Simulation summary

1. cubic Hf3N4 (I-43d): DFT-r2SCAN total magnetic moment per atom 0.00 μ_B/atom
2. PdTi3O (I4/mcm): DFT-r2SCAN formation energy -1.42 eV per atom
3. TaFeSi (Pnma): r²SCAN+rVV10 atomic volume 13.5 A^3/atom
4. Ta8ZnY24N32 (Fmmm), ISPIN = 1: DFT-r2SCAN crystallographic density Dx 7.78 g cm⁻³, energy of cohesion 6.50 eV per atom, density of states at the Fermi level 0.202 per eV per atom
5. CoPb31Se32 (P4/mmm): r²SCAN+rVV10 maximum local magnetic moment 2.48 μB, volume magnetization μ0M 0.00 T, energetic preference for ferromagnetism over the lowest-lying alternative ordering -7 meV per magnetic atom
6. β-InSe: r²SCAN+rVV10 formation energy -0.65 eV per atom; vs experiment: InSe (phase not stated): formation enthalpy = -118 kJ/mol (powder, 298.15 K, uncertainty 13 kJ/mol, auxiliary data not documented, oxygen combustion calorimetry)
7. WZrO4 (I41/amd): r²SCAN+U atomic volume 10.6 A^3/atom
8. W2Li2O7 (P-1): DFT-HSE06 calculated bandgap energy 5.10 eV; vs experiment: band gap = 4.03 eV (powder, UV-Vis diffuse reflectance)